Calculated properties

When TiWVC2 [R3m] ((0001)-plane biaxial strain: +3.6%) is calculated with PET-MAD-S 1.6 (machine-learned potential), the atomic volume is 12 A^3/atom.
We ran DFT-PBEsol on Hf3V3Al6C10 [P-3m1] (-0.75% biaxial strain in the (0001) plane) and found that its theoretical energy band gap is 0.0 eV.
When Co3Ni11As4P3 [P-6] is calculated with DFT-PBE, the ΔE_f is -0.3 eV atom⁻¹.
We ran PBE0@PBE on CaZnPt3O8 [R3m] and found that its theoretical energy band gap is 3.9 eV.
When WMoO6 [Fm-3m] ((001)-plane biaxial strain: +2.4%) is calculated with DFT-PBEsol, the ΔE vs. the undeformed cell is 24.74 meV atom⁻¹ and the mean in-plane stress (negative in compression) is 12.64 GPa.
We ran DFT-PBEsol on Cs2PtH6 [Fm-3m] and found that its VRH shear modulus G is 5.58 GPa, its VRH Young's modulus is 14.77 GPa, its elastic stiffness constant C11 is 21.27 GPa, its elastic stiffness constant C12 is 10.20 GPa and its elastic stiffness constant C44 is 5.62 GPa.
We ran DFT (LDA) on TiReS4 [P-6m2] and found that its atomic volume is 17 A^3/atom.
We ran HSE06@PBE on In3GaSe3S [P3m1] and found that its theoretical minimum direct band gap is 1.147 eV.
When Ag3AlGa2S3Se3 [Cm] is calculated with r2SCAN+D3(BJ), the near-Fermi-level density of states (DOS, window half-width ≈ 0.4 eV) is 0.457 states/eV per atom.
We ran PBE+U on KCrSnO4 [Cc] and found that its maximum local spin moment is 2.860 μB.
When W2O3S3 [Cmmm] is calculated with DFT-r2SCAN (remark: doubtful: it includes the strain energy of another functional's geometry), the ΔE_f is -1.1 eV atom⁻¹.
When Pb2TiZrO6 [P4/mcc] is calculated with DFT-PBEsol (remark: doubtful), the electron band mass is 0.83 m₀.
We ran HSE06@PBE on HfSiO4 [Cmmm] and found that its theoretical energy band gap is 3.8 eV. When HfSiO4 (amorphous) is measured, the band gap is 6.0 eV.
We ran DFT (LDA) on AuInSn2 [P-3m1] and found that its a is 4.431 Å, its c lattice constant is 5.863 Å, its crystal density is 9.148 g/cm³ and its avg. NN distance r_NN is 2.842 Å.
We ran SevenNet-l3i5 (machine-learned potential) on zinc-blende manganese antimonide and found that its atomic volume is 30 A^3/atom. Experiment gives MnSb (P63/mmc) a volume of 21.57 Å³/atom (diffraction).
When Zn2Al2O5 [P6_3/mmc] ((10-10)-plane biaxial strain: -3%) is calculated with rigid-ion Morse (force field), the atomic volume is 10 A^3/atom.
We ran DFT-PBEsol on ScInAl2O6 [R3] and found that its elastic stiffness constant C13 is 96.48 GPa, its elastic stiffness constant C33 is 253.5 GPa, its elastic stiffness constant C44 is 97.07 GPa, its VRH Poisson's ratio is 0.269, its v_L (polycrystal) is 7.888 km/s and its shear sound speed (polycrystalline) is 4.432 km/s.
We ran HSE06@PBE on NaCdBO3 [C2/c] and found that its theoretical minimum direct band gap is 3.805 eV.
When SnSSe [P-3m1] is calculated with PBE+D3(BJ), the ΔE_f is -0.4 eV atom⁻¹.
When Sn3SSe5 [P3m1] is calculated with SevenNet-0+D3(BJ) (machine-learned potential), the atomic volume is 24 A^3/atom.
We ran DFT-r2SCAN on NbCoCu [Imma] (+2.4% uniaxial strain along [001], other dimensions held) and found that its avg. NN distance r_NN is 2.531 Å, its smallest first-neighbour distance of niobium is 2.811 Å and its d_max from Nb to its first coordination shell is 2.995 Å.
When Na6S5O [P3] (+1% uniaxial strain along [1-100]) is calculated with WC, the theoretical energy band gap is 0.8 eV.
When MnFe2Co2 [Fmmm] is calculated with DFT-PBEsol, the net magnetic moment μ is 2.0 μB/atom.
When LaMnZn2 [P4/mmm] is calculated with DFT-PBEsol, the net magnetic moment μ is 0.8 μB/atom.